- TiCu2 (Cmcm): MS-PBEl density of states within about 0.4 eV of the Fermi energy 0.543 states/eV per atom
- Mg2Pt3Ga2 (R-3m), neutral Pt-on-Mg antisite defect, 28-atom host supercell: hybrid DFT (HSE06) density of states within about 0.4 eV of the Fermi energy 0.259 states/eV per atom
- Ti2IrNiCu2Al2 (P-4m2), neutral Al-on-Ir antisite defect, 32-atom host supercell: DFT-PBEsol density of states within about 0.4 eV of the Fermi energy 0.502 states/eV per atom
- Sc2MoSi2 (P4/mbm), Lu substituting for Sc, 1 in 12: hybrid DFT (HSE06) density of states within about 0.4 eV of the Fermi energy 0.420 states/eV per atom
- EuMg2Si2 (Fmmm): DFT (r2SCAN) density of states within about 0.4 eV of the Fermi energy 0.785 states/eV per atom, near-EF spin polarization 73.60 %, largest local magnetic moment (spin contribution) 6.519 μB
- CsCoCl3 (P6_3/mmc): WC density of states within about 0.4 eV of the Fermi energy 0.655 states/eV per atom, near-EF spin polarization -88.85 %, largest local magnetic moment (spin contribution) 2.421 μB [experimental value: ordered moment = 3.11 μB (for Co, extrapolated to 0 K, by neutron diffraction, on a single crystal)]
- PtPd2Al (I4/mcm), Ga substituting for Pt, 1 in 8: DFT (r2SCAN) density of states within about 0.4 eV of the Fermi energy 0.441 states/eV per atom
- Sc2Pd2Ag (P4/mbm), Ni replacing Pd, on 1 of 12 sublattice sites: DFT (r2SCAN) density of states within about 0.4 eV of the Fermi energy 0.649 states/eV per atom